Calculated properties

| compound | symmetry | system | method | result | measured |
|---|---|---|---|---|---|
| SbSiTe3 | R-3, no. 148 | - | hybrid DFT (HSE06) | calculated VBM–CBM gap 1.15 eV | band gap = 0.6 eV (powder, optical absorption edge) |
| Zr6CN | P-31c, no. 163 | dilute Mo impurity | DFT (r2SCAN) | enthalpy of solution of Mo 0.92 eV; Mo dissolution enthalpy under solute-saturated conditions 1.12 eV; Mo solute misfit volume ΔV -8.0 Å³ | - |
| TiGa15Bi8P8 | C2 | - | r²SCAN+rVV10 | shear modulus 33 GPa; Young modulus 85 GPa | - |
| AgUF6 | P42/mcm | (110) surface | the study of adsorption in HSE06 (starting from r²SCAN+rVV10's structures) | ΔE_ads(CO) at the HSE06 level -0.42 eV | - |
| HfPdSi | Pnma | - | DFT (r2SCAN) | crystal density 10.81 g/cm³; signed distance to the hull of all other phases (positive above) -82 meV per atom; cohesive energy per atom 6.02 eV atom⁻¹; DOS(EF) 0.06 per eV per atom | - |
| spinel Co3S4 | - | antimony interstitial | DFT (r2SCAN) | Sb-induced change in net cell magnetic moment (one atom added) 1.06 μ_B | - |
| BiGaO3 | Pcca, no. 54 | - | r²SCAN+rVV10 | bulk elastic modulus 99 GPa | - |
| TiNiCu | P4/nmm | - | DFT (r2SCAN) | magnetization M 0.00 μ_B/atom | - |
| La2Zr3Ge4 | Pnma, no. 62 | - | DFT (r2SCAN) | largest local moment 0.42 μ_B; magnetization 0.10 T; absolute value of the spin polarization at EF 3 % | - |
| CaGaN | P4/nmm, no. 129 | neutral nitrogen vacancy, N-rich conditions | DFT (r2SCAN) | formation energy 1.42 eV | - |
| Mg2Ni3P (01-12) surface | R-3m, no. 166 | non-spin-polarized | DFT (r2SCAN) | surface energy γ 1.49 J/m² | - |
| LaSn5 | Immm | - | r²SCAN+rVV10 | bulk elastic modulus 58 GPa | - |
| Ba3Ir2O9 | R-3m | - | DFT (r2SCAN) | magnetization M 0.00 μ_B/atom | - |
| Fe2O2(TeO3) | P21/c, no. 14 | - | r²SCAN+U | crystal density 5.25 g/cm³; signed distance to the hull of all other phases (positive above) 1 meV per atom | - |
| Sr2Ca(PO4)2 | R-3m | (10-11) surface | DFT (r2SCAN) | surface energy γ 0.74 J/m² | - |
| NaSrFe4As4 (010) surface | Cmmm, no. 65 | - | DFT (r2SCAN) | molecular H2O adsorption energy (DFT, r2SCAN) -0.85 eV | - |
| Pd3Cd | I4/mmm | neutral Pd vacancy | r²SCAN with the RPA's correction | formation energy of a neutral Pd vacancy including the random phase approximation correction 1.31 eV | - |
| CoNi8 | I4/mmm | (110) surface | r²SCAN+rVV10 | surface energy γ 2.90 J/m² | - |
| MgZnO2 | P3m1, no. 156 | - | DFT (r2SCAN) | heat of formation -2.26 eV atom⁻¹ | - |
| chalcopyrite CuAlS2 (110) surface | - | - | DFT (r2SCAN) | molecular H2 adsorption energy (DFT, r2SCAN) -0.08 eV | - |
| ilmenite-type CdGeO3 | - | - | DD-RSH-CAM with spin-orbit coupling | calculated DD-RSH-CAM Eg(min. direct) − Eg(fundamental) 0.13 eV | - |
| melilite-type Ca2ZnGe2O7 | - | - | DFT (r2SCAN) | shear modulus 18 GPa; Young modulus 51 GPa | - |
| LiBaN | P42/mmc | (101) surface | DFT (r2SCAN) | surface energy γ 0.52 J/m² | - |
| NaBaAlH6 | P21/c | - | hybrid DFT (HSE06) | calculated VBM–CBM gap 3.94 eV | - |